[GGA-PBEsol] CdZn5Se6 in P3m1, on the lattice of MgZn5Se6 (remark: without LO-TO splitting): highest-frequency Γ mode without LO–TO splitting = 245 cm⁻¹
[PET-OMat-S+D3(BJ) (machine-learned potential)] K₂NaAg₃Sb₂ in No. 166: second-order elastic constant C11 = 39.75 GPa, second-order elastic constant C12 = 14.76 GPa, second-order elastic constant C13 = 15.33 GPa, second-order elastic constant C33 = 44.69 GPa, second-order elastic constant C44 = 0.96 GPa
[r²SCAN] SnGe in No. 44: min. optical phonon freq. at Γ (imag. as negative) = 37.83 cm⁻¹
[GGA-PBEsol] Ti₂WMoC₄ in No. 10: bulk modulus B_0 = 323 GPa
[PET-MAD-S 1.6 (machine-learned potential)] CsCdCl₃ in No. 194: cell volume per atom = 30.6 Å^3/atom [lab value: CsCdCl3 (Pm-3m): volume 28.12 Å³/atom (diffraction)]
[GGA-PBEsol] LiGaO₂ in No. 122: cell volume per atom = 10.8 Å^3/atom [lab value: LiGaO2 (Pna21): volume 10.75 Å³/atom (diffraction)]
[Stillinger-Weber (force field)] Zn4SeS2Te in Cm, +3.6% uniaxial strain along [100]: strain-induced change in total energy = 8.207 meV atom⁻¹, uniaxial stress (tension positive) = 3.226 GPa
[SevenNet-0 (machine-learned potential)] inverse perovskite K₃AuO: cell volume per atom = 30.2 Å^3/atom [lab value: volume 28.78 Å³/atom (diffraction)]